Crystal & Symmetry & Case & Functional & Remark & Result & observed \\
\hline
monoclinic SrSn$_2$O$_3$ & P2$_1$/m & - & PBE+D3(BJ) & doubtful: it includes the strain energy of another functional's geometry & formation energy per atom -1.78 eV atom⁻¹ & - \\
cubic ordered Ba$_{0.5}$Sr$_{0.5}$TiO$_3$ & Fm$\bar{3}$m & uniaxial strain ε = -4.5% along [111] & rigid-ion Morse (force field) & - & volume 12.1 Å³/atom & - \\
orthorhombic BN & Fmm2 & under biaxial strain of -0.75% in the (010) plane & LDA & - & energy difference ΔE with respect to the unstrained lattice 3.480 meV atom⁻¹; average in-plane normal stress (+ tensile, − compressive) -8.564 GPa & - \\
tetragonal Ca$_2$BiNbO$_6$ & P4/mmm & - & MACE-MPA-0 (machine-learned potential) & - & formation energy per atom -2.24 eV atom⁻¹ & - \\
cubic LiMgPtSn & F$\bar{4}$3m & - & vdW-DF-cx & - & calculated band gap E$_g$ 0.00 eV & - \\
alpha-LiFeO2-type LiInO$_2$ & - & (100)-plane biaxial strain: +3.6%, cell clamped out of plane & PBEsol & - & calculated band gap E$_g$ 1.65 eV & unstrained LiInO2 (tetragonal, I41/amd): band gap 4.0 eV (powder, UV-vis diffuse reflectance) \\
AsSbSeTe$_2$ & - & freestanding sheet & PBE & - & calculated band gap E$_g$ 0.64 eV & - \\
CdZnO2 & P3m1 & +4.5% biaxial strain in the (0001) plane & SCAN & - & calculated band gap E$_g$ 0.39 eV & - \\
Na2TiCl6 & Fm-3m & - & r2SCAN & - & calculated band gap E$_g$ 2.30 eV & - \\
hexagonal ordered Zn$_{0.875}$Mg$_{0.125}$ & P$\bar{6}$m2 & - & RPBE & - & density of states within about 0.2 eV of the Fermi energy 0.226 states/eV per atom & - \\
CoRu & P4/nmm & on the lattice of CoFe & PBE & - & density of states within about 0.2 eV of the Fermi energy 1.282 states/eV per atom; Fermi-surface average of v$_F$ 3.990 10⁵ m/s & - \\
rhombohedral Li$_4$Fe$_3$CoSe$_8$ & R$\bar{3}$m & - & PBEsol & - & density ρ 5.608 g/cm3; mean NN distance 2.469 Å; lattice constant a 7.093 Å; c-axis lattice parameter 18.06 Å; mean distance between the selenium site and the 6 closest atoms 2.550 Å & - \\
rhombohedral YSc$_2$Ga$_2$N$_5$ & R$\bar{3}$m & lattice fixed to that of YSc$_2$In$_2$N$_5$ & HSE06 & - & calculated smallest direct gap 2.822 eV & - \\
MoSe$_2$ & - & freestanding sheet, biaxial in-plane strain ε = +3% & PBEsol & - & electron affinity (EA) 4.23 eV & - \\
Mg5S3Se2 & R3m & - & PET-MAD-S 1.6 (machine-learned potential) & - & Voigt–Reuss–Hill shear modulus 19.09 GPa; modulus of elasticity (Hill average) 51.13 GPa; elastic modulus C$_{11}$ 81.40 GPa; elastic modulus C$_{12}$ 43.47 GPa; elastic modulus C$_{13}$ 34.61 GPa; elastic modulus C$_{33}$ 89.01 GPa & - \\
tetragonal YSc$_2$InN$_4$ & P4/mmm & - & MACE-MPA-0 (machine-learned potential) & - & Voigt–Reuss–Hill shear modulus 125.2 GPa; modulus of elasticity (Hill average) 305.4 GPa; elastic modulus C$_{11}$ 357.8 GPa; elastic modulus C$_{12}$ 73.20 GPa; elastic modulus C$_{13}$ 107.8 GPa; elastic modulus C$_{33}$ 337.5 GPa & - \\
monoclinic As$_3$AlB$_2$N$_6$ & Cm & lattice fixed to that of Ga$_3$AlB$_2$N$_6$ & PBEsol & - & calculated smallest direct gap 1.478 eV & - \\
tetragonal Al$_4$As$_3$PO$_{16}$ & I$\bar{4}$ & uniaxial strain ε = -3% along [001] & PET-MAD-S 1.6 (machine-learned potential) & - & volume 16.1 Å³/atom & - \\
rhombohedral GeVCSn & R3m & - & LDA & - & formation energy per atom 0.43 eV atom⁻¹ & - \\
monoclinic KCO$_2$ & C2/m & - & rev-vdW-DF2 & - & average electron effective mass 3.30 m0 & - \\
B1 NaI & - & - & PBE & without LO-TO splitting & top zone-centre optical mode 101 cm-1 & NaI (Fm-3m): highest zone-centre phonon 115 cm⁻¹ (film, far-infrared transmission) \\
Al3B5N8 & P3m1 & at 3 GPa & r2SCAN+D3(BJ) & - & density of states within about 0.4 eV of the Fermi energy 0.159 states/eV per atom & - \\
rhombohedral ZrTi$_2$Nb$_2$N$_5$ & R3m & uniaxial ε_[0001] = -3.6%, ε$_⊥$ = 0 & LAK & - & calculated band gap E$_g$ 0.00 eV & - \\
CsPbI3 & I4/mcm & - & GLLB-SC & - & calculated band gap E$_g$ 2.40 eV & - \\
Sc3Al2N5 & C2/m & - & PBEsol & - & shortest Al nearest-neighbour distance 2.083 Å; maximum distance from Al to its first-shell neighbors 2.221 Å & - \\
trigonal ordered Ga$_{0.5}$Al$_{0.5}$As & P3m1 & under biaxial strain of +2% in the (0001) plane & HSE06@PBE & - & calculated smallest direct gap 1.100 eV & - \\
trigonal Cu$_2$ScGaO$_4$ & P$\bar{3}$m1 & - & HSE06 & - & calculated smallest direct gap 3.657 eV & - \\
orthorhombic TaW$_3$ & Ama2 & - & r2SCAN+SOC & - & calculated band gap E$_g$ 0.00 eV & - \\
rhombohedral ordered RuGe$_{0.25}$Si$_{0.75}$ & R3 & lattice fixed to that of Co$_4$GeSi$_3$ & PBE & - & mean NN distance 2.319 Å; mean distance between the ruthenium site and the 13 closest atoms 2.565 Å & - \\
NiAs & F-43m & - & PBE & - & density of states within about 0.2 eV of the Fermi energy 0.830 states/eV per atom; energy per atom referenced to the P63/mmc structure 323.9 meV atom⁻¹ & - \\
rhombohedral TlAl$_7$ & R$\bar{3}$m & - & r2SCAN & - & density of states at the Fermi level 0.407 states/eV per atom & - \\
trigonal Sc$_5$BN$_6$ & P3m1 & - & rev-vdW-DF2 & doubtful: it includes the strain energy of another functional's geometry & formation energy per atom -1.49 eV atom⁻¹ & - \\